Crystal  Space group  System  Theory  Remark  Result  measured
BaMg2AuSi  I4mm  (100) surface, 9.1 Å film  HSE06  -  calculated energy band gap 0.0 eV  -
Zr2Ge3SiN8  R3m  antimony substituting for silicon (Sb_Si), 1 in 4  LDA  doubtful: it includes the strain energy of another functional's geometry  ΔE_sub 3.8 eV  -
GeSi3  P31m  neutral vacant germanium site (Va_Ge) (site 2 of 2), 72-atom cell  r²SCAN  -  average outward displacement of the defect's nearest neighbors -0.150 Å; maximum atomic displacement in the host lattice 0.159 Å  -
WRhPtNi  I-4m2  (100) surface plane, 9.5 Å film  vdW-DF  -  workfunction 4.8 eV  -
TiTaNi2Si2  Amm2  (010) surface, 3.9 Å film  PBEsol  -  workfunction 4.6 eV  -
cotunnite-type MnF2  Pnma  -  PBEsol  not the ground state  highest spin magnetic moment among all atomic sites 4.381 Bohr magnetons  MnF2 (P42/mnm): ordered moment = 5.12 μB (for Mn, neutron powder diffraction)
TaNb2MoCo12  I4mm  neutral antisite molybdenum on the niobium sublattice (Mo_Nb) (site 1 of 2), 32-atom cell, from the pure elements  SOGGA  doubtful: it includes the strain energy of another functional's geometry  E_f 0.7 eV  -
TaNb3N4O4  C2  -  r²SCAN  -  mean interatomic distance between tantalum and its 5 nearest neighbouring atoms 2.000 Å; mean interatomic distance between niobium and its 5 nearest neighbouring atoms 1.997 Å  -
Ta2V2C3  P-1  hafnium substituting for tantalum (Hf_Ta), 1 in 10  r²SCAN  -  unit-cell edge length a 3.071 Å; lattice constant b 5.206 Å; c lattice constant 5.399 Å; average distance from the impurity site to the 5 nearest atoms 2.248 Å; relative change in volume per atom 0.625 %  -
Mg5P8  C2/m  neutral antisite magnesium on the phosphorus sublattice (Mg_P) (site 1 of 3), 26-atom cell  r²SCAN  -  calculated largest energy gap near the Fermi level 0.351 eV; calculated highest occupied to lowest unoccupied eigenvalue gap 0.000 eV  -
Ni5Al  -  film, in (010) orientation,, about 11 Å thick ({110} on the underlying cubic axes)  r²SCAN  -  net magnetization 0.4 μB/atom  -
In2Al2P3As  P3m1  (11-20) surface plane, 6.1 Å film  HSE06  -  surface energy γ 0.7 J/m2  -